GaVGe2 in P63mc, hexagonal
functional: PBE
electronic density of states near the Fermi level (within about 0.2 eV): 0.658 states/eV per atom

Nb2Mo4IrPt in Pm, monoclinic
functional: r2SCAN
average volume per atom: 16.0 A^3/atom

SnGeS2 in R-3m
functional: PBEsol
average volume per atom: 21.2 A^3/atom

CaNiP2O7 in P-1, triclinic
functional: r2SCAN
calculated band gap on the k-point mesh, which may exceed the true gap (0 if below 0.1 eV): 2.91 eV

RuCoSn2 in P6/mmm, hexagonal, cell parameters taken from FeCoSn2
functional: PBEsol
magnetization M: 0.21 μB per atom

Na9Ga4 in Cmcm, +2% biaxial strain in the (001) plane
functional: LDA
calculated electronic band gap: 0.00 eV

ordered W0.75Mo0.25 in R-3m, rhombohedral, +3.6% isotropic strain within the (11-20) plane
functional: PBE
electronic density of states near the Fermi level (within about 0.2 eV): 0.522 states/eV per atom
average Fermi velocity: 7.033 10⁵ m/s
ΔE vs. the undeformed cell: 58.75 meV per atom
average in-plane stress (σxx + σyy)/2 (tensile > 0): 15.20 GPa

Ta3Mo2CrN6 in P3m1, trigonal
functional: PBEsol
electronic density of states near the Fermi level (within about 0.4 eV): 0.433 states/eV per atom

Hf3Nb2Cr3N8 in Pm, monoclinic, ε_biax = +4.5% in the (100) plane, all other strains zero
functional: PBEsol
magnetization M: 0.44 μB per atom

TaV2MoSe6 in R3, rhombohedral, +2.25% isotropic strain within the (0001) plane
functional: PBEsol
remark: doubtful: the average over energy may be far from the value at the Fermi level itself, and can even change the other way
spin polarization P close to the Fermi level: 20.47 %

h-BN in P63/mmc
functional: GW (G0W0 from PBE)
calculated electronic band gap: 4.90 eV
lab value: band gap = 5.9 eV (h-BN, approximate)

GaAl3O6 in R3
functional: PBEsol
average electron effective mass: 0.37 m0

CoAg2Al2 in R-3m, rhombohedral, AFM stacking of FM (0001) layers
functional: WC
magnetization M: 0.00 μB per atom

ordered Cs0.6Rb0.4Cl in P4/mmm, tetragonal
functional: LDA
average electron effective mass: 0.59 m0

NbMo2CrN4 in P2/m
functional: PET-OMat-S (machine-learned potential)
enthalpy of formation: -0.58 eV/atom

CrPI in P-6m2, on the lattice of MoPI
functional: LDA (VWN)
electronic density of states near the Fermi level (within about 0.2 eV): 0.944 states/eV per atom
spin polarization P close to the Fermi level: 0.61 %
highest spin magnetic moment among all atomic sites: 2.824 μ_B

NaBaZrBiO6 in F-43m, cubic, -0.5% isotropic strain within the (001) plane
functional: PBEsol
remark: doubtful
mh* (harmonic average over directions): 1.433 m0

ordered Sn0.5Ge0.5 in P63mc, hexagonal, at 1.5 GPa
functional: PBE
DOS(EF): 0.017 states/eV per atom

Hf3ZrN2 in Cc
functional: r2SCAN
electronic density of states near the Fermi level (within about 0.4 eV): 0.395 states/eV per atom

SiGe in P-3m1
functional: PET-OMAD-S (machine-learned potential)
average volume per atom: 21.2 A^3/atom

Si5Ge3 in P-43m
functional: PET-MAD-S 1.6 (machine-learned potential)
softest optical mode frequency at q = 0 (negative if unstable): 111.2 1/cm

NbMoAl6 in Cmmm, orthorhombic
functional: WC+SOC
electronic density of states near the Fermi level (within about 0.2 eV): 0.404 states/eV per atom

Fe2Co4GePb in P4/mmm, tetragonal
functional: PET-OMat-S (machine-learned potential)
Voigt–Reuss–Hill shear modulus: 50.44 GPa
Young's modulus (Voigt–Reuss–Hill average): 135.6 GPa
C11: 220.1 GPa
C12: 64.42 GPa
C13: 141.1 GPa
C33: 199.0 GPa

CeRu2Si2 in I4/mmm, -0.5% biaxial strain in the (001) plane
functional: PBEsol
length of lattice vector a: 4.134 Å
unit-cell parameter c: 9.633 Å
D_calc: 8.039 g/cm^3
mean NN distance: 2.527 Å
d_min(Ru–first shell): 2.365 Å
longest Ru bond length in the first coordination shell: 2.365 Å
lab value: unstrained CeRu2Si2 (I4/mmm): a = 4.19, c = 9.78 Å